Simulation summary

| Formula | Space group | Case | measured | Method | Remark | Result |
|---|---|---|---|---|---|---|
| NaBaTiBiO6 | F-43m | - | - | PBEsol | - | CBM effective mass 0.35 m₀ |
| Mn<sub>3</sub>Pd | Imm2 | - | - | MACE-MPA-0 (machine-learned potential) | - | lowest ω<sub>opt</sub>(Γ) (< 0 if imaginary) 92.22 1/cm |
| K<sub>2</sub>SrTa<sub>2</sub>O<sub>7</sub> | I4/mmm | -3% uniaxial deformation along [110], cell otherwise fixed | unstrained K2SrTa2O7 (I4/mmm): band gap 3.8 eV (powder, diffuse reflectance) | PBEsol | - | calculated band gap 2.09 eV |
| Si2GeC3 | Cm | Cm order with 33% unlike pairs | - | GAM | doubtful: it includes the strain energy of another functional's geometry | formation energy per atom 0.12 eV per atom |